DFT results

* HfZr3O8 (Immm), (001) surface, 3.5 Å film: r2SCAN work function 5.80 eV
* BaSrSi4 (C2221), (110) surface, 20.0 Å film: r2SCAN mean distance to the nearest neighbour 2.667 Å, distance between the film's outermost nuclei 18.50 Å, shortest distance between two atoms 2.278 Å
* WSiGe (010) (Pmmn), 12.1 Å thick: PBEsol density of states within about 0.2 eV of the Fermi level 0.657 states/eV per atom
* HgZnO2 (P3m1), (11-20) surface, 3.4 Å film: r2SCAN+D4 (remark: doubtful) surface energy 0.47 J/m2
* Al2O3 (R3m), (11-20) surface, 4.5 Å film: PBEsol calculated smallest direct gap 3.088 eV [experiment: bulk Al2O3 (R-3c): band gap = 8.8 eV]
* ordered InSbSe1.5Te1.5 (Cm), two-dimensional structure, 2-layer: PBE+D3 ionization potential 5.36 eV
* VTaP2 (Imm2): MACE-MPA-0 (machine-learned potential) bulk modulus 202 GPa
* AlGa2P3 (P3m1): PBE formation energy -0.49 eV/atom
* MoTaN2 (10-10) (P-3m1), 9.9 Å thick: PBEsol work function 4.33 eV
* cubic SrTiO3 (Pm-3m), Ni substituting for Ti, 1 in 8: PBE calculated gap between filled and empty levels 0.107 eV
* SrGa4 (I4/mmm), (100) surface, 8.8 Å film: PBE+D3(BJ) (remark: doubtful: it includes the strain energy of another functional's geometry) surface energy 0.90 J/m2
* Al2GeSiO7 (010) (Cm), 3.9 Å thick: LDA electron affinity 4.82 eV
* MnSe (P63/mmc): PBE (remark: not the ground state) density of states within about 0.2 eV of the Fermi level 0.590 states/eV per atom, mean Fermi velocity 4.323 10⁵ m/s, spin polarisation near the Fermi level 9.45 %, largest spin moment on one atom 4.233 μB
* ordered W0.5Mo0.5Se2 (P-6m2), Nb replacing Mo, substitution level 1/4: HSE06 (remark: doubtful) net spin moment of the cell 0.500 μB, largest spin moment on one atom 0.126 μB
* InS (I4/mcm): PBEsol volume 24.2 Å³/atom [experiment: InS (Pnnm): volume = 23.29 Å³/atom (diffraction)]
* IrPd2NiGe2 (P-4m2): PBEsol formation energy -0.42 eV/atom